crystal; space group; case; experimental value; theory; remark; result
zinc blende Si₀.₅Ge₀.₅; F4̄3m, cubic; -; -; GFN1-xTB (tight binding); -; energy relative to the Cm structure 13.54 meV/atom
AlBN₂; P6̄m2, hexagonal; -; -; rev-vdW-DF2; -; volume 12.4 Å³/atom
ordered WS₀.₅Se₁.₅; Pmn2₁, orthorhombic; -; -; DFT-LDA; doubtful; electron effective mass 0.45 m_e
LuInO₃; R32, rhombohedral; using the GaLuO₃ cell parameters; -; MACE-MPA-0+D3(BJ) (machine-learned potential); -; lowest optical phonon at the zone centre (negative if imaginary) 130.0 cm⁻¹
Ag₃Sb; Pm3̄m, cubic; -; Ag3Sb (Pmm2): volume = 18.93 Å³/atom (diffraction); rSCAN; -; volume 19.2 Å³/atom
wurtzite gallium(III) antimonide; -; -; "GaSb (F-43m): longitudinal speed of sound = 4.26 km/s (298 K), transverse speed of sound = 2.52 km/s, Debye temperature = 269 K; GaSb (sphalerite, F-43m): Vickers hardness = 4.2 GPa; GaSb (zincblende, F-43m): Poisson's ratio = 0.31"; BLYP; doubtful; "elastic constant C44 20.93 GPa; Poisson's ratio (Hill average) 0.216; Vickers hardness (empirical estimate) 3.731 GPa; longitudinal speed of sound in a polycrystal 3.713 km/s; transverse speed of sound in a polycrystal 2.235 km/s; elastic Debye temperature 231.4 K"
WSnS2Se2; P-6m2; on the lattice of WVS2Se2; -; GGA-PBEsol; -; density of states within about 0.2 eV of the Fermi level 0.151 states/eV per atom
CrB4; Immm; +3% biaxial strain in the (010) plane; -; optB86b-vdW; -; density of states within about 0.2 eV of the Fermi level 0.123 states/eV per atom